Calculated properties

Experimentally, Rb2Te (phase not stated) has a density of 3.62 g/cm³ (pycnometric). With r²SCAN, we obtain for Rb2Te [Pbcm] a crystallographic density D_x of 3.28 g/cm3, an energy relative to competing phases of 42 meV atom⁻¹ and an energy of cohesion of 2.42 eV/atom. With r2SCAN+rVV10, we obtain for HfTiN2Cl2 [P21/m] a theoretical electronic band gap of 1.31 eV. With HSE, we obtain for rhombohedral TiF3 [R-3c] a bandgap calculated with the HSE06 hybrid functional of 2.60 eV. Experiment gives YVO4 (I41/amd) a Young's modulus of 133 GPa. With r²SCAN, we obtain for scheelite-type YVO4 [I4_1/a, #88] a rigidity modulus of 64 GPa and a Young's modulus E of 170 GPa. Calculations on WMn2B2 [Cmmm] with r²SCAN yield a maximum local moment m_max of 2.55 μB, a saturation magnetization of 0.77 T, a magnitude of the spin polarization at the Fermi level of 12 % and an energy gain of the FM state over the most stable alternative spin configuration of 7 meV per magnetic atom. In experiments on FeNi (P4/mmm), the volume is 11.49 Å³/atom (diffraction). With GGA-PBE, we obtain for FeNi [Pm-3m] a V/N of 11.6 Å³/atom. With r²SCAN, we obtain for Sc2(SO3)(SO4)2 [P-1, #2] a crystallographic density D_x of 2.66 g/cm3, an energy relative to competing phases of 41 meV atom⁻¹ and an energy of cohesion of 5.23 eV/atom. Calculations on Cs2TeI6 [Fm-3m, #225] with r2SCANh yield a formation energy of -0.96 eV/atom. Calculations on Zn2Mn3O8 [R-3m] with r2SCAN+U yield a theoretical electronic band gap of 1.36 eV. Calculations on C8N4S2 [Imm2, #44] with r2SCAN+rVV10 yield a formation energy of 0.59 eV/atom. With GGA-PBE, we obtain for AgBaNdTe3 [Cmcm, #63] a V/N of 34.2 Å³/atom. In the lab, NiFe2O4 (Fd-3m) shows a density of 5.38 g/cm³ (theoretical (fully dense) density). Calculations on NiFe2O4 [Imma, #74] with r²SCAN yield a crystallographic density D_x of 5.38 g/cm3, an energy relative to competing phases of 33 meV atom⁻¹ and an energy of cohesion of 5.17 eV/atom. With GGA-PBE, we obtain for Ca2CuAlSi2 [Pmmn, #59] a crystallographic density D_x of 2.95 g/cm3, an energy relative to competing phases of 21 meV atom⁻¹, an energy of cohesion of 3.75 eV/atom and an electronic density of states at the Fermi level N(E_F) of 0.30 per eV per atom. Calculations on VNi8 [I4/mmm, #139] with r2SCAN+rVV10 yield a crystallographic density D_x of 9.12 g/cm3, an energy relative to competing phases of 8 meV atom⁻¹, an energy of cohesion of 5.01 eV/atom and an electronic density of states at the Fermi level N(E_F) of 0.98 per eV per atom. Calculations on Ca2CdN2 [I4/mmm, #139] with HSE yield a theoretical E_g^dir of 1.73 eV. With r²SCAN, we obtain for VMoBe4 [F-43m, #216] a theoretical electronic band gap of 0.00 eV.